According to AM05, marcasite-type RuP2 (Pnnm, no. 58) has a formation energy of -0.70 eV per atom.

At the revPBE level, cubic BAs shows an elastic constant C33 of 260 GPa, an elastic constant C44 of 142 GPa and an elastic constant C66 of 142 GPa. In experiments on BAs (F-43m), the C44 is 149 GPa (cubic, single crystal, 298 K).

At the revPBE level, Li1 Mg1 O4 V1 (Cmcm, no. 63) shows a lattice constant a of 5.747 Å, a lattice constant b of 8.744 Å and a lattice constant c of 6.358 Å. In experiments on Li1 Mg1 O4 V1 (Cmcm), a = 5.628, b = 8.612, c = 6.238 Å (293 K, diffraction, on the paper's own axes).

At the HSE06 level, pyromorphite (Pb5(PO4)3Cl) shows a calculated band gap of 4.65 eV.

According to revPBE, spinel ZnGa2O4 (remark: the highest polar mode's) has a TO phonon at Γ of 503 cm⁻¹.

At the BEEF-vdW level, orthorhombic GeS2 (Fdd2) shows a lattice constant a of 11.872 Å, a lattice constant b of 23.039 Å and a lattice constant c of 7.340 Å. As measured, GeS2 (Fdd2) has a = 11.66, b = 22.34, c = 6.86 Å (diffraction, on the paper's own axes).

According to r2SCAN, Ba3Sr2Ti5O15 (C2/m) (on the r2SCAN+rVV10 structure) has an electronic permittivity of 5.88.

At the r2SCAN+D4 level, Al1 Be1 H1 O5 Si1 (P21/c, no. 14) shows an elastic constant C33 of 330 GPa, an elastic constant C44 of 111 GPa and an elastic constant C66 of 83.3 GPa.

At the r2SCAN+D4 level, scheelite-type CaMoO4 (I41/a, no. 88) shows a volume of 12.8 Å³ per atom. Experimentally, it has a volume of 12.98 Å³/atom (diffraction).

According to PBE+D3, KTA (KTiO(AsO4)) has a volume of 14.7 Å³ per atom. When it is measured, the volume is 14.56 Å³/atom (diffraction).

At the revPBE+D3 level, F4 Gd1 Li1 (I41/a, no. 88) shows a static dielectric constant of 9.0.

According to r2SCAN0, K2 S5 Sn2 (C2/c, no. 15) has a lattice constant a of 11.106 Å, a lattice constant b of 7.834 Å, a lattice constant c of 11.580 Å and a cell angle β of 108.45 degrees.